Simulation summary

| Compound | Space group | Case | Theory | Remark | Result | expt. |
|---|---|---|---|---|---|---|
| ZnGa₂HfN₄ | I4̄2m | - | GW (G₀W₀@HSE06) | - | calculated smallest direct gap 4.156 eV | - |
| BSi₂As | I4̄2d | +1.5% biaxial strain in the (001) plane, other dimensions held | LDA | doubtful: the gap is so narrow that the bands may be crossed or inverted | calculated band gap 0.02 eV | - |
| Cs₂MgPbTe₄ | I4̄2m | - | PET-OMat-S (machine-learned potential) | - | energy of formation -0.70 eV per atom | - |
| CdRhNiHg | F4̄3m | - | HSE06 | - | calculated band gap 0.00 eV | - |
| CaZr₂SeO₈ | Cmmm | - | HISS | - | calculated smallest direct gap 4.639 eV; hole mass (harmonic mean over directions) 2.290 m_e; shear modulus (Hill average) 101.4 GPa; Young's modulus (Hill average) 261.3 GPa; Poisson's ratio (Hill average) 0.289; longitudinal speed of sound in a polycrystal 8.246 km/s | - |
| antiperovskite Co₄N | - | +1.6% biaxial strain in the (001) plane | LDA | - | density of states within about 0.2 eV of the Fermi level 1.453 states/eV per atom; spin polarisation near the Fermi level -75.59 %; largest spin moment on one atom 1.858 μB | Co4N (Pm-3m): ordered moment 1.48 μB (film, for Co, 300 K, XMCD) |
| BaNi₃Cu₂ | P6/mmm | - | PBEsol | - | bulk modulus 112 GPa | - |
| Mo₃Rh₅ | Amm2 | - | PBEsol | - | shear modulus (Hill average) 158.1 GPa; Young's modulus (Hill average) 403.3 GPa; Poisson's ratio (Hill average) 0.276; longitudinal speed of sound in a polycrystal 6.557 km/s; transverse speed of sound in a polycrystal 3.648 km/s; elastic Debye temperature 501.6 K | - |
| Al₅Si | Cmmm | - | OFR2 | - | volume 15.5 Å³ per atom | - |
| ordered Ba₀.₂₅Sr₀.₇₅AuSb | C2/m | - | BLYP | - | calculated band gap 0.00 eV | - |
| Na2CdPb | F-43m | - | PET-OMAD-S (machine-learned potential) | - | longitudinal speed of sound in a polycrystal 2.552 km/s; transverse speed of sound in a polycrystal 1.315 km/s; elastic Debye temperature 150.4 K | - |
| ordered CaZr₀.₅Ti₀.₅O₃ | C2/m | - | PBEsol | - | energy of formation -3.29 eV per atom | - |
| BaRh₂As₂ | I4/mmm | on the lattice of BaRh2P2 | LDA | - | density of states within about 0.2 eV of the Fermi level 0.565 states/eV per atom | - |
| ordered In₀.₅Al₀.₅P₀.₇₅As₀.₂₅ | P3m1 | - | r2SCAN | - | energy of formation -0.50 eV per atom | - |
| SrGa₂Se₂Te₂ | Cccm | - | TASK | - | hole mass (harmonic mean over directions) 0.649 m_e | - |
| Sr₂PdAgN | P4/mmm | - | PBEsol | - | energy of formation -0.44 eV per atom | - |
| Sc2AlSiGe | Imm2 | - | r2SCAN | - | density of states within about 0.2 eV of the Fermi level 0.463 states/eV per atom | - |
| Ca₂Co₃Au | R3̄m | - | HSE06 | without LO-TO splitting | top optical phonon 240 cm⁻¹ | - |
| KNbO3 | P4mm | -1% uniaxial strain along [001] | PBEsol | - | lowest optical phonon at the zone centre (negative if imaginary) -139.2 cm⁻¹; mean electronic relative permittivity 5.894; long-wavelength refractive index (mean over directions) 2.428; birefringence (extraordinary less ordinary index) -0.186 | unstrained KNbO3 (Amm2): electronic permittivity 4.5 (single crystal, at 1060 nm, square of refractive index at 1.06 um), refractive index 2.2 (single crystal, at 633 nm); unstrained KNbO3 (orthorhombic, Amm2): size of the birefringence 0.1789 (single crystal, at 532 nm) |
| FrRbKH₃ | C2/m | - | r2SCAN | - | volume 27.9 Å³ per atom | - |
| NaBC | P63/mmc | +1.5% biaxial strain in the (0001) plane | LDA | - | calculated smallest direct gap 1.160 eV | - |
| HfPd₂Ag | I4/mmm | - | HSE06 | - | volume 16.5 Å³ per atom | - |
| Ta7Mo | Cmmm | - | PBEsol | - | bulk modulus 215 GPa | - |
| GePb₂Te₃ | P3̄m1 | at 4 GPa | PET-OMAD-S (machine-learned potential) | - | lowest optical phonon at the zone centre (negative if imaginary) 62.75 cm⁻¹ | - |